{"compound": "YLuSn", "space_group": "P4/nmm, No. 129", "method": "v2-sregTM", "DOS near E_F (about ±0.2 eV) [states/eV per atom]": 0.693}
{"compound": "In3Al2N2As3", "space_group": "R3m, No. 160", "system": "(0001)-plane biaxial strain: +2.4%, cell clamped out of plane", "method": "GGA-PBEsol", "DOS near E_F (about ±0.2 eV) [states/eV per atom]": 0.081, "energy relative to the unstrained structure [meV per atom]": 12.47, "average in-plane stress (tensile positive) [GPa]": 3.921}
{"compound": "Ce2Pd4CuGa3", "space_group": "P-4m2, No. 115", "method": "r²SCAN", "DOS near E_F (about ±0.2 eV) [states/eV per atom]": 0.723, "DOS spin polarization near E_F [%]": 17.45, "largest atomic spin magnetic moment [μ_B]": 0.963}
{"compound": "FeCo3Ni4", "space_group": "Immm, No. 71", "system": "ε_biax = +1.6% in the (100) plane", "method": "OFR2", "DOS near E_F (about ±0.2 eV) [states/eV per atom]": 1.005, "DOS spin polarization near E_F [%]": -71.74, "largest atomic spin magnetic moment [μ_B]": 2.767}
{"compound": "Ta5Sb", "space_group": "P2/m", "method": "DFT-LDA", "DOS near E_F (about ±0.2 eV) [states/eV per atom]": 0.670}
{"compound": "CaYB2S6", "space_group": "R-3", "method": "r2SCAN+rVV10", "DOS near E_F (about ±0.2 eV) [states/eV per atom]": 0.701}
{"compound": "Mn2CoCd", "space_group": "F-43m", "method": "WC", "remark": "not the ground state", "DOS near E_F (about ±0.2 eV) [states/eV per atom]": 1.089, "mean Fermi speed [10⁵ m/s]": 1.564, "DOS spin polarization near E_F [%]": -15.92, "largest atomic spin magnetic moment [μ_B]": 3.257}
{"compound": "Au5Zn3", "space_group": "P4/mmm, No. 123", "system": "ε_biax = +0.5% in the (001) plane", "method": "MS-PBEl", "DOS near E_F (about ±0.2 eV) [states/eV per atom]": 0.230}
{"compound": "Sc3NiZn2", "space_group": "P-3m1, No. 164", "system": "pressurized to 9 GPa", "method": "vdW-DF2", "DOS near E_F (about ±0.2 eV) [states/eV per atom]": 0.722}
{"compound": "Ti", "space_group": "P6/mmm", "system": "+1% uniaxial strain along [0001]", "method": "HSE", "remark": "doubtful: the average over energy may be far from the value at the Fermi level itself, and can even change the other way", "DOS near E_F (about ±0.2 eV) [states/eV per atom]": 0.483}
{"compound": "Hf2VSe4Te2", "space_group": "C2/m, No. 12", "system": "pressurized to 1.5 GPa", "method": "rev-vdW-DF2", "DOS near E_F (about ±0.2 eV) [states/eV per atom]": 0.539, "DOS spin polarization near E_F [%]": 65.46, "largest atomic spin magnetic moment [μ_B]": 1.394}
{"compound": "LaLi3Al2", "space_group": "P6/mmm, No. 191", "method": "r²SCAN", "DOS near E_F (about ±0.2 eV) [states/eV per atom]": 0.647}
{"compound": "CoTiRhSe4", "space_group": "Cm, No. 8", "method": "BEEF-vdW", "DOS near E_F (about ±0.2 eV) [states/eV per atom]": 0.236, "DOS spin polarization near E_F [%]": -9.59, "largest atomic spin magnetic moment [μ_B]": 1.531}
{"compound": "Ta5Ni", "space_group": "P4/mmm, No. 123", "method": "SCAN", "DOS near E_F (about ±0.2 eV) [states/eV per atom]": 1.129}
{"compound": "VRh", "space_group": "P4/mmm, No. 123", "system": "pressurized to 9 GPa", "method": "HSE", "DOS near E_F (about ±0.2 eV) [states/eV per atom]": 0.746, "mean Fermi speed [10⁵ m/s]": 6.187}
{"compound": "Pd6NiAg", "space_group": "P4/mmm, No. 123", "method": "vdW-DF2", "DOS near E_F (about ±0.2 eV) [states/eV per atom]": 1.446, "DOS spin polarization near E_F [%]": -38.65, "largest atomic spin magnetic moment [μ_B]": 0.733}
{"compound": "V5CoSi2", "space_group": "P-4m2, No. 115", "system": "uniaxial ε_[110] = +3.6%, ε_⊥ = 0", "method": "DFT-LDA", "DOS near E_F (about ±0.2 eV) [states/eV per atom]": 0.803}
{"compound": "WSb2", "space_group": "Pnnm", "method": "WC", "DOS near E_F (about ±0.2 eV) [states/eV per atom]": 0.836}
{"compound": "Hf3SiO", "space_group": "Cmcm, No. 63", "system": "+4.5% shear deformation between [100] and [010]", "method": "r²SCAN", "DOS near E_F (about ±0.2 eV) [states/eV per atom]": 0.263, "energy relative to the unstrained structure [meV per atom]": 12.51, "shear stress [GPa]": 5.687}
{"compound": "K2ZrTaO6", "space_group": "Fm-3m, No. 225", "system": "ε_biax = +0.75% in the (001) plane", "method": "TM", "DOS near E_F (about ±0.2 eV) [states/eV per atom]": 0.528}
{"compound": "L21 TaCo2Al", "system": "ε_biax = +1% in the (110) plane", "method": "OFR2", "DOS near E_F (about ±0.2 eV) [states/eV per atom]": 0.230, "mean Fermi speed [10⁵ m/s]": 4.354, "DOS spin polarization near E_F [%]": 99.96, "largest atomic spin magnetic moment [μ_B]": 1.055, "energy relative to the unstrained structure [meV per atom]": 2.936, "average in-plane stress (tensile positive) [GPa]": 4.160, "experiment": "unstrained TaCo2Al (Fm-3m): ordered moment 0.75 μB (for Co)"}
{"compound": "Co6PtPd", "space_group": "P4/mmm, No. 123", "system": "+3.6% strain applied along the [110] axis", "method": "PBEsol+SOC", "DOS near E_F (about ±0.2 eV) [states/eV per atom]": 1.160, "largest atomic spin magnetic moment [μ_B]": 1.786, "largest orbital moment magnitude on any atom [μ_B]": 0.087}
{"compound": "RhGa2", "space_group": "P4/mmm, No. 123", "method": "HSE", "DOS near E_F (about ±0.2 eV) [states/eV per atom]": 0.331, "mean Fermi speed [10⁵ m/s]": 9.490}
{"compound": "Mo2Al3", "space_group": "I4/mmm, No. 139", "system": "ε_biax = +1.2% in the (001) plane", "method": "HISS", "DOS near E_F (about ±0.2 eV) [states/eV per atom]": 0.257, "energy relative to the unstrained structure [meV per atom]": 4.595, "average in-plane stress (tensile positive) [GPa]": 3.913}